Relaxed structures from a DFT study of AlN (P63mc) with O on 6.25% of the N sites (3.0×10²¹ cm⁻³); periodic array of neutral dopants, at the undoped r2SCAN lattice

They can include metastable forms, forms that only their symmetry keeps from distorting, and reference structures, such as a clean host or a free molecule. Many lattices were held, and may come from another functional.

A doped cell (Al16N15O), relaxed in r2SCAN on the undoped crystal's lattice:
{"group": "P3m1", "cell": {"a": 6.214, "c": 9.958}, "sites": [["Al", "1b", "1/3", "2/3", 0.2482], ["Al", "1b", "1/3", "2/3", 0.7474], ["Al", "1c", "2/3", "1/3", 0.009], ["Al", "1c", "2/3", "1/3", 0.5005], ["Al", "3d", 0.1663, 0.3327, 0.4975], ["Al", "3d", 0.1669, 0.3337, 0.9995], ["Al", "3d", 0.3296, 0.1648, 0.7472], ["Al", "3d", 0.3319, 0.166, 0.2506], ["N", "1b", "1/3", "2/3", 0.0575], ["N", "1b", "1/3", "2/3", 0.5572], ["N", "1c", "2/3", "1/3", 0.3085], ["N", "3d", 0.1667, 0.3334, 0.8087], ["N", "3d", 0.1674, 0.3348, 0.3075], ["N", "3d", 0.3322, 0.1661, 0.0594], ["N", "3d", 0.3323, 0.1661, 0.5576], ["O", "1c", "2/3", "1/3", 0.8181]]}
